Simulation summary

Task: estimate the PBE result for Sb substituting for Sn in SnGe (space group R-3m) (1 in 14).
Answer: cell parameter a 4.416 Å, c-axis length 21.69 Å, ⟨d⟩ from the doped site to its 4 NNs 2.813 Å and change in cell volume per atom 0.518 %

Task: estimate the PET-OMAD-S (machine-learned potential) result for the (11$\bar{2}$0) surface plane of trigonal NNbTa (space group P3m1, No. 156) (4.6 Å thick layer).
Answer: surface energy per unit area 2.78 J/m^2

Q: What does PBE give for the (111) surface plane of strontiofluorite (F$_{2}$Sr) (13.5 Å thick layer)?
A: The calculated minimum direct band gap is 6.403 eV.

Q: What does MEAM (force field) give for the (110) surface of Al2Pd3 (space group I4/mmm) (6.5 Å film)?
A: The surface energy per unit area is 1.24 J/m^2.

Task: estimate the PBE0@PBE result for corundum-type In$_{2}$S$_{3}$.
Answer: calculated band gap 1.75 eV
When In2S3 (I41/amd) is measured, the band gap is 2.12 eV (powder, optical characterisation).

Task: estimate the r2SCAN+rVV10 result for a neutral O vacancy (site 2 of 3) in CrO3 (space group Ama2) (32-atom cell, O-rich) (remark: doubtful).
Answer: defect formation energy 1.03 eV

Task: estimate the HSE06 result for the point defect Sn$_\text{V}$ in alpha-O$_{5}$V$_{2}$ (space group Pmmn, No. 59) (12.5% Sn-doped) (remark: doubtful).
Answer: calculated largest E$_{g}$ near the Fermi energy 2.890 eV
Experiment gives undoped O5V2 (Pmmn) a band gap of 2.23 eV.

Q: What does LDA give for a two-dimensional crystal of rhombohedral InSe (space group R3m, No. 160) (3 layers thick)?
A: The EA is 5.04 eV.
In the lab, InSe (layered, R3m) shows an electron affinity of 4.45 eV (few layers).

Task: estimate the PBE result for the point defect Si$_\text{Ir}^{0}$ in rhombohedral Co$_{3}$IrSi$_{4}$ (space group R3, No. 146) (32 atoms per supercell, pure elements as reference).
Answer: defect formation energy 3.51 eV

Q: What does PBEsol give for the point defect Pb$_\text{P}$ (site 1 of 2) in a sheet of AgBiP$_{2}$S$_{6}$ (site fraction 1/6) (remark: doubtful)?
A: The work function φ is 5.97 eV.

Task: estimate the r²SCAN result for the (11$\bar{2}$0) surface plane of trigonal CNNbW (space group P3m1, No. 156) (7.3 Å thick layer).
Answer: surface energy per unit area 3.48 J/m^2

Q: What does PBE give for MnP-type NiSi (space group Pnma)?
A: The density of electronic states g(E) within roughly 0.2 eV on either side of the Fermi level is 0.288 states/eV per atom.

Task: estimate the PBEsol result for Sn2Si3C2Ge3 (space group Cm).
Answer: cell parameter a 6.444 Å, lattice constant b 3.720 Å and c-axis length 15.94 Å

Q: What does SevenNet-l3i5 (machine-learned potential) give for Li2NbBiO6 (space group R-3) (remark: without LO-TO splitting)?
A: The top zone-centre optical mode is 724 cm⁻¹.

Q: What does PBE give for the (110) surface plane of orthorhombic Ag$_{2}$Sr (space group Imma, No. 74) (10.3 Å thick layer)?
A: The work function φ is 3.16 eV.

Q: What does LDA give for Pt3CaBaO8 (space group R3m, #160)?
A: The theoretical density is 8.159 g/cm3, the c-axis length is 15.70 Å, the average distance from Ca to its 6 nearest neighbors is 2.380 Å and the average distance from Ba to its 6 nearest neighbors is 2.533 Å.

Q: What does PBEsol give for a sheet of Al2TeSe?
A: The EA is 3.77 eV.

Task: estimate the PBEsol result for KLaHf2O6 (space group I-42m).
Answer: E$_{form}$ -3.29 eV atom⁻¹

Q: What does PBEsol give for the (100) surface of PdNiSi2 (space group Pmn21) (10.2 Å film)?
A: The calculated band gap is 0.00 eV.

Task: estimate the PBEsol result for monoclinic GeO$_{4}$Sn (space group P2$_{1}$/m, No. 11).
Answer: theoretical density 5.803 g/cm3, mean nearest-neighbor separation 1.929 Å, cell parameter a 3.876 Å, lattice constant b 3.863 Å, c-axis length 9.762 Å and conventional-cell β 90.79 degrees

Q: What does PET-OMAD-S (machine-learned potential) give for trigonal GaInSb$_{2}$ (space group P3m1, No. 156)?
A: The bulk modulus B is 44 GPa.

Task: estimate the MACE-MPA-0 (machine-learned potential) result for the point defect V$_\text{Na}^{0}$ in hexagonal NaPSn (space group P6$_{3}$mc, No. 186) (24 atoms per supercell, pure elements as reference).
Answer: defect formation energy 1.14 eV

Q: What does bond-order (force field) give for zinc-blende CdTe (space group F$\bar{4}$3m, No. 216)?
A: The volume per atom is 34.1 Å3/atom.
Experiment gives it a volume of 34.01 Å³/atom (diffraction).

Q: What does GFN1-xTB (tight binding) give for substitutional vanadium on the Mo site in hexagonal MoS$_{4}$W (space group P$\bar{6}$m2, No. 187) (25% V-doped)?
A: The calculated largest E$_{g}$ near the Fermi energy is 0.436 eV and the calculated E$_{gap}$ (HOMO-LUMO) is 0.000 eV.
Measurements on undoped MoS4W (alloy, P63/mmc) find a band gap of 1.4 eV (photoluminescence at ambient conditions).

Q: What does PBEsol give for the point defect Pd$_\text{Pb}^{0}$ (6-fold site) in shandite-type Pb$_{2}$Pd$_{3}$S$_{2}$ (28-atom supercell)?
A: The mean radial shift ⟨Δr⟩ of the defect's first neighbours (negative if inward) is -0.050 Å and the displacement d$_{max}$ of the most displaced host atom is 0.103 Å.

Task: estimate the SevenNet-0 (machine-learned potential) result for the (010) surface of Mg3NiC4 (space group Immm) (6.5 Å film).
Answer: surface energy per unit area 1.00 J/m^2

Q: What does PBEsol give for the point defect O$_\text{N}$ in tetragonal CrN (space group I4/mmm, No. 139) (site fraction 1/16) (remark: doubtful)?
A: The density of electronic states g(E) within roughly 0.4 eV on either side of the Fermi level is 0.612 states/eV per atom and the spin polarisation in the vicinity of the Fermi level is 0.77 %.

Q: What does r²SCAN give for the point defect V$_\text{Zn}^{0}$ in trigonal MgSe$_{2}$Zn (space group P3m1, No. 156) (36 atoms per supercell, pure elements as reference) (remark: doubtful: it includes the strain energy of another functional's geometry)?
A: The defect formation energy is 4.03 eV.

Q: What does PET-OMat-S (machine-learned potential) give for the point defect Ga$_\text{Al}$ (site 2 of 2) in monoclinic Al$_{2}$AsSb (space group P2, No. 3) (site fraction 1/12)?
A: The energy of substitution is 0.16 eV.

Q: What does PBE give for the (11$\bar{2}$0) surface plane of trigonal C$_{2}$GePb$_{3}$ (space group P3m1, No. 156) (4.0 Å thick layer)?
A: The ionization potential is 4.63 eV.

Task: estimate the LDA result for orthorhombic CuIn$_{5}$Ni$_{6}$ (space group Pmm2, No. 25) (remark: doubtful: it includes the strain energy of another functional's geometry).
Answer: E$_{form}$ -0.15 eV atom⁻¹

Q: What does PBEsol give for the (11$\bar{2}$0) surface plane of hexagonal CoPd (space group P$\bar{6}$m2, No. 187) (5.3 Å thick layer)?
A: The work function φ is 4.67 eV.